Computed values

When Ag2CuF6 (P21/c) is calculated with r2SCAN meta-GGA, the magnetic moment is 0.00 μB per atom.

We ran r2SCAN meta-GGA on ThCr2Si2-type LaCo2P2 (I4/mmm) and found that its magnetic moment is 0.00 μB per atom. As measured, it has a net moment of 0.184 μB/atom (at 2 K, from Arrott plots of the magnetisation, on a single crystal).